Computed values

## Al2Ga6Te3Se3S2 [Pm, no. 6], at 4.5 GPa
GLLB-SC results
me*: 0.50 m_e

## SrCaTi2O6 [I-42m, no. 121], -2.4% biaxial strain in the (001) plane
PBEsol results
harmonic average of the effective mass of holes over crystal directions: 0.902 m_e
E_strain: 13.60 meV/atom
direction-averaged in-plane stress σip (positive for tension): -8.193 GPa

## Li2O [Pn-3m, no. 224]
PBE+D3 results
average volume per atom: 11.5 Å3/atom
expt.: Li2O (Fm-3m): volume 8.18 Å³/atom (diffraction)

## HfZr4O10 [I4/mmm], -2.25% biaxial strain in the (001) plane
PBEsol results
harmonic average of the effective mass of holes over crystal directions: 0.724 m_e
E_strain: 22.90 meV/atom
direction-averaged in-plane stress σip (positive for tension): -15.19 GPa

## CoNi2B3 [Amm2, no. 38], +2% biaxial strain in the (001) plane
SevenNet-l3i5 (machine-learned potential) results
average volume per atom: 8.2 Å3/atom

## beta′-AgZn [Pm-3m]
r²SCAN results
calculated bandgap: 0.00 eV
expt.: AgZn (phase not stated): band gap 0 eV (metallic, no gap)

## Ir11Ni [P-6m2, no. 187], at 6 GPa
GFN1-xTB (tight binding) results
average volume per atom: 14.7 Å3/atom

## Pb2SnSe3 [I4/mmm], at 1 GPa
PET-OMat-S (machine-learned potential) results
average volume per atom: 28.7 Å3/atom

## Cs4Ti2S5 [Cm, no. 8]
PBEsol results
crystallographic density Dx: 3.018 g/cm3
mean distance to the closest neighbouring atom: 2.681 angstrom
unit cell dimension a: 12.06 angstrom
lattice parameter b: 8.151 angstrom
length of lattice vector c: 9.294 angstrom
interaxial angle β in the conventional cell: 108.5 deg

## Nd2Os5Co12 [R-3m]
PBE results
formation energy from the elements: 0.04 eV atom⁻¹

## cubic CaTiO3 [Pm-3m], at 1.5 GPa
r²SCAN results
me*: 0.58 m_e

## CsRbSn2I6 [P4/mmm]
PBEsol results
crystallographic density Dx: 4.340 g/cm3
mean distance to the closest neighbouring atom: 3.328 angstrom
unit cell dimension a: 6.152 angstrom
length of lattice vector c: 12.30 angstrom
average distance from the Sn site to its 6 nearest neighbors: 3.076 angstrom

## ordered Mg0.25Zn0.75O [Amm2, no. 38]
PBE results
unit cell dimension a: 3.277 angstrom
lattice parameter b: 6.537 angstrom
length of lattice vector c: 9.208 angstrom
crystallographic density Dx: 4.788 g/cm3
mean distance to the closest neighbouring atom: 1.994 angstrom

## In4Te2SeS [Fmm2, no. 42], +1% biaxial strain in the (010) plane
PET-OMat-S (machine-learned potential) results
E_strain: 0.978 meV/atom
direction-averaged in-plane stress σip (positive for tension): 0.498 GPa

## Ba2TiVS6 [P-3m1], +2.25% biaxial strain in the (0001) plane
PBEsol results
remark: doubtful
electronic DOS in a window of about ±0.2 eV centered on the Fermi energy: 0.349 states/eV per atom
E_strain: 6.977 meV/atom

## ZrTe5, isolated sheet, +1.6% biaxial strain in its plane
TPSS results
work function Φ: 4.51 eV

## NbWTi2O8 [Imm2], +2% uniaxial strain along [010]
PBE results
unit cell dimension a: 6.738 angstrom
lattice parameter b: 6.922 angstrom
length of lattice vector c: 5.880 angstrom
crystallographic density Dx: 6.061 g/cm3
mean distance to the closest neighbouring atom: 1.992 angstrom
distance from titanium to the closest atom in its first coordination shell: 1.978 angstrom

## La2Sb [I4/mmm, no. 139], +2% biaxial strain in the (001) plane
PET-OMat-S (machine-learned potential) results
average volume per atom: 33.8 Å3/atom
expt.: unstrained La2Sb (I4/mmm): volume 32.32 Å³/atom (diffraction)

## B20 NiSi [P213, no. 198]
MACE-MPA-0 (machine-learned potential) results
average volume per atom: 11.2 Å3/atom
expt.: NiSi (Pnma): volume 12.15 Å³/atom (diffraction)

## Ta2In3 [P4/m, no. 83]
PBEsol results
remark: without LO-TO splitting
highest-frequency Γ mode without LO–TO splitting: 179 cm^-1

## L12 Fe3Pt [Pm-3m, no. 221], +2% uniaxial strain along [001], other dimensions held
PBEsol results
magnetic moment per atom: 2.05 μB/atom
expt.: unstrained Fe0.75Pt0.25 (alloy, Fm-3m): saturation moment per atom 2.02 μB (experiment)

## monoclinic Cu2SnS3
r²SCAN results
average volume per atom: 20.0 Å3/atom
expt.: volume 20.06 Å³/atom (293 K, diffraction)

## B3PSb2 [P3m1, no. 156], -1% biaxial strain in the (0001) plane
LDA results
me*: 0.32 m_e

## SnGe2O6 [C2], +2.4% biaxial strain in the (001) plane
TPSS results
calculated smallest direct gap: 2.724 eV

## Mn2NiCuSb2 [R3m, no. 160], -0.8% uniaxial strain along [0001]
PBEsol results
average volume per atom: 17.1 Å3/atom

## Li2MnCoAs2 [P-4m2, no. 115], -1.6% uniaxial strain along [100]
PBE results
remark: doubtful
length of lattice vector c: 6.285 angstrom
crystallographic density Dx: 5.146 g/cm3
mean distance to the closest neighbouring atom: 2.494 angstrom
distance from lithium to the closest atom in its first coordination shell: 2.687 angstrom
distance from lithium to the furthest atom in its first coordination sphere: 2.850 angstrom
average Poisson strain: 0.414 %

## pyrite-type IrO2
LDA results
remark: doubtful: it includes the strain energy of another functional's geometry
formation energy from the elements: -1.14 eV atom⁻¹
expt.: IrO2 (P42/mnm): formation enthalpy -0.8343 eV/atom (298 K)

## Na4GeCS6 [Cm]
RPBE results
calculated smallest direct gap: 1.359 eV

## WPdGe [P-62m, no. 189]
LDA results
remark: doubtful: it includes the strain energy of another functional's geometry
formation energy from the elements: 0.06 eV atom⁻¹

## ordered Nb0.5Ta0.5C [P4/mmm, no. 123]
r²SCAN results
min. optical phonon freq. at Γ (imag. as negative): 181.4 cm^-1

## KLaZr2O6 [P4/mmm, no. 123]
PBEsol results
me*: 0.55 m_e

## SnZnS2 [R-3m, no. 166]
B3LYP results
calculated bandgap: 2.03 eV